DFT results

PET-MAD-S 1.6 (machine-learned potential) gives Pt4YLaSi4 (P4mm, no. 99) an average volume per atom of 17.7 Å³ per atom.
PET-OMat-S (machine-learned potential) predicts that D03 triiron silicide (at 5 GPa) has an average volume per atom of 10.6 Å³ per atom. As measured, Fe3Si (Fm-3m) at ambient pressure has a volume of 11.24 Å³/atom (diffraction).
bond-order (force field) gives wurtzite cadmium telluride (-2% biaxial strain in the (11-20) plane) an average volume per atom of 33.3 Å³ per atom. In the lab, unstrained CdTe (F-43m) shows a volume of 34.01 Å³/atom (diffraction).
SevenNet-0 (machine-learned potential) predicts that CuCo5 (P-6m2, no. 187) (+1.5% biaxial strain in the (0001) plane) has an average volume per atom of 11.2 Å³ per atom.
PBE+U gives ZnNi3Rb4F12 (Im-3m, no. 229) an average volume per atom of 14.2 Å³ per atom.
PET-MAD-S 1.6 (machine-learned potential) gives ordered W0.5Mo0.5N (P3m1, no. 156) (+1% biaxial strain in the (0001) plane) an average volume per atom of 10.2 Å³ per atom.
LAK gives matlockite-type PbFI an average volume per atom of 28.4 Å³ per atom. In the lab, it shows a volume of 26.33 Å³/atom (293 K, diffraction).
LDA gives GeGa2S4 (I-4m2, no. 119) an average volume per atom of 17.8 Å³ per atom.
PET-OMat-S (machine-learned potential) predicts that MoZr3Hf2N6 (Cm, no. 8) (-1.5% biaxial strain in the (100) plane) has an average volume per atom of 11.4 Å³ per atom.
PBE predicts that wurtzite SiGe (P63mc) (-3% uniaxial strain along [11-20]) has an average volume per atom of 21.4 Å³ per atom.
PBE predicts that HfZrCaPbO6 (F-43m, no. 216) has an average volume per atom of 14.3 Å³ per atom.
PBEsol gives C15 Zn2Hf (Fd-3m, no. 227) an average volume per atom of 15.8 Å³ per atom. When it is measured, the volume is 16.34 Å³/atom (diffraction).
PET-OMat-S (machine-learned potential) predicts that EuSi6 (Cmcm, no. 63) has an average volume per atom of 18.7 Å³ per atom.
PBE gives ordered Hf0.5Zr0.5O2 (Cmmm, no. 65) an average volume per atom of 12.9 Å³ per atom.
PBE+D3(BJ) predicts that VZrHfTe6 (P3m1, no. 156) has an average volume per atom of 26.8 Å³ per atom.
PET-OMAD-S (machine-learned potential) gives CdPb3SSe3 (R3m, no. 160) an average volume per atom of 26.1 Å³ per atom.